CuAu-ordered GaInSb2 in P-4m2, at 1.5 GPa; PBEsol; V/N 31 Å3/atom
Cd4P6ICl in C2; PET-OMat-S (machine-learned potential); V/N 24 Å3/atom
Mg7SSe6 in Imm2, orthorhombic; MACE-MPA-0 (machine-learned potential); V/N 27 Å3/atom
SnGeSe2 in Pmn2_1, orthorhombic, biaxial ε∥ = -1.5%, (010) plane; LDA; V/N 23 Å3/atom
GeBi3SbS7 in P3m1, trigonal; rev-vdW-DF2; V/N 25 Å3/atom
Hg5Se4Te in I-4m2, tetragonal, -2% strain applied along the [001] axis; LDA; V/N 29 Å3/atom
W4MoN5 in Amm2, -1% uniaxial strain along [010]; CHGNet 0.3.0 (machine-learned potential); V/N 10 Å3/atom
In3GaN4 in P3m1, +0.5% biaxial strain in the (0001) plane; PBEsol; V/N 15 Å3/atom
theta-CuAl2 in I4/mcm, tetragonal, external pressure of 6 GPa; PET-MAD-S 1.6 (machine-learned potential); V/N 14 Å3/atom; vs observed: CuAl2 (I4/mcm) at ambient pressure: volume = 14.96 Å³/atom (diffraction)
Sn3Ge2SiN8 in Pm, monoclinic, +1.5% strain applied along the [100] axis; SevenNet-l3i5 (machine-learned potential); V/N 14 Å3/atom
Li2CuMn3O8 (lithium copper manganese oxide) in R-3m, rhombohedral; PET-OMat-S (machine-learned potential); V/N 10 Å3/atom
LuTaO4 (lutetium tantalum oxide) in P-4m2, tetragonal; r2SCAN; V/N 11 Å3/atom; vs observed: LuTaO4 (P2/c): volume = 11.92 Å³/atom (diffraction)
GaTe (gallium telluride) in P6_3mc, hexagonal; vdW-DF-C09; V/N 30 Å3/atom; vs observed: GaTe (C2/m): volume = 29.94 Å³/atom (diffraction)
ScLuAl2O6 (scandium lutetium aluminum oxide) in I-42m, tetragonal; SevenNet-l3i5+D3(BJ) (machine-learned potential); V/N 10 Å3/atom
intermetallic PdCuSn2 in P-3m1, trigonal; PBE; V/N 20 Å3/atom
Pt2PdNiSi4 (platinum palladium nickel silicide) in Pm, monoclinic, biaxial ε∥ = -0.5%, (010) plane; PET-OMat-S (machine-learned potential); V/N 14 Å3/atom